As1 In3 Sb2 [Imm2] by PBEsol (remark: without LO-TO splitting) => maximum zone-center phonon frequency (no LO-TO splitting) 209 cm^-1
Al1 As1 O4 [P3121] by MACE-MPA-0 (machine-learned potential) => V/N 15 Å^3/atom [experimental value: volume = 13.63 Å³/atom (293 K, diffraction)]
N1 Ti1 [F-43m] by WC => compression modulus 215 GPa [experimental value: N1 Ti1 (Fm-3m): bulk modulus = 282 GPa (powder, radial X-ray diffraction in a diamond-anvil cell at 54.7 degrees)]
beta-NiMn, at 15 GPa by rSCAN => magnetization M 2.3 Bohr magnetons per atom